Au2BiAsO8 [C2], +2% uniaxial strain along [100] / HSE06@PBE / calculated electronic band gap: 2.44 eV
4H-Ge, ε_biax = +3% in the (10-10) plane / PBEsol0 / calculated electronic band gap: 0.00 eV
HfTiCl8 [No. 3], [001] axis strained uniaxially by -1.5% / r2SCAN+rVV10 / calculated electronic band gap: 2.66 eV
Sn2GeSi5 [Cm], +2% uniaxial strain along [100] / PW91 / calculated electronic band gap: 0.00 eV
Au3Ag3Sn2 [No. 38], ε_biax = -3.6% in the (001) plane / DFT (LDA) / calculated electronic band gap: 0.00 eV
Zn2InAlO5 [No. 194] / r2SCAN+D4 / calculated electronic band gap: 2.17 eV
LaTaO4 [Cmc21] / DFT (PBE) / calculated electronic band gap: 3.40 eV
NbCo2Pt [No. 123] / r2SCAN+rVV10 / calculated electronic band gap: 0.00 eV
Ge4S2SeTe [No. 6], ε_biax = +2% in the (001) plane, all other strains zero / DFT (LDA) / calculated electronic band gap: 0.79 eV
Bi2VAsO8 [No. 82], ε_biax = +1.6% in the (110) plane / r2SCAN0 / calculated electronic band gap: 4.63 eV
LaCoO3 [Imma], spins ferromagnetic / DFT (PBEsol) / calculated electronic band gap: 0.00 eV [lab value: LaCoO3 (R-3c): band gap 0.3 eV (at an unstated temperature, by optical conductivity)]
Sr2BN2Br [No. 166], ε_biax = -3% in the (0001) plane, all other strains zero / r2SCANh / calculated electronic band gap: 3.86 eV